Q: What does r2SCAN give for tetragonal La7Ni16 in I-42m?
A: The average volume per atom is 16.5 Å³ per atom.
Experimentally, it has a volume of 17.06 Å³/atom (diffraction).

Q: What does HSE06 give for gamma-Fe2SiO4?
A: The magnetic moment per atom is 0.00 μB per atom.

Task: estimate the r2SCAN result for H_{i} in rhombohedral Nd6ScMg22 in R3m (remark: 4f moments left out).
Answer: single-atom hydrogen binding energy in the host 1.21 eV, volume change on inserting one H atom 0.5 Å^3 and change in total magnetic moment of the cell on adding one H atom 0.77 Bohr magnetons

Q: What does r2SCAN give for a (01-12) slab of trigonal TaWTcC2N in P3m1?
A: The surface energy σ is 3.17 J/m².

Task: estimate the r2SCAN result for purple plague (AuAl2) in Fm-3m.
Answer: average volume per atom 18.1 Å³ per atom
In experiments on it, the volume is 18.00 Å³/atom (diffraction).

Q: What does r2SCAN give for tetragonal Li2Ni3Al2 in I4/mmm?
A: The average volume per atom is 12.5 Å³ per atom.

Task: estimate the r2SCAN result for hexagonal TaC in P6_3/mmc.
Answer: incompressibility 339 GPa
As measured, TaC (rock salt, Fm-3m) has a bulk modulus of 283 GPa (single crystal, from measured single-crystal elastic constants).

Task: estimate the r2SCAN result for cubic Ag4Ir4O13 in F-43m.
Answer: mass per unit volume 9.15 g/cm^3, E_hull (compound itself excluded from the hull) 54 meV/atom, crystal binding energy relative to isolated atoms 4.23 eV/atom and DOS(EF) 0.55 per eV per atom